Cs4Cr2S5 [Cm] was studied in GGA-PBEsol, where its average of the 3 shortest interatomic distances from the Cr site equals 2.164 Å. BaDyFe2O5 [Pmma, #51] was studied in PBE+U, where its E_form equals -2.60 eV/atom. 3R-tungsten disulphide [R3m, #160] was studied in GFN1-xTB (tight binding) (remark: without LO-TO splitting), where its highest Γ-point phonon frequency equals 445 cm^-1. In experiments on WS2 (P63/mmc), the highest zone-centre phonon is 438.3 cm⁻¹ (powder, 300 K, infrared reflectance). MoV3S8 [C2/m, #12] was studied in rev-vdW-DF2 (remark: doubtful: it includes the strain energy of another functional's geometry), where its E_form equals -0.88 eV/atom. Within MACE-MPA-0 (machine-learned potential), HfNb3WC5 [R3m, #160] is found to have an E_form of -0.50 eV/atom. ordered CdSe0.2Te0.8 [I4/mmm, #139] (external pressure of 3 GPa) was studied in r²SCAN, where its V/N equals 25.9 Å^3/atom. L12 LaSn3 [Pm-3m] (+2.25% uniaxial strain along [001], other dimensions held) was studied in LDA (remark: doubtful), where its DOS within ~0.2 eV of E_F equals 0.620 states/eV per atom and its mean Fermi velocity ⟨v_F⟩ equals 5.863 10⁵ m/s. Within GFN1-xTB (tight binding), SnSi3C2Ge2 [Pm] (at 20 GPa) is found to have a V/N of 13.8 Å^3/atom.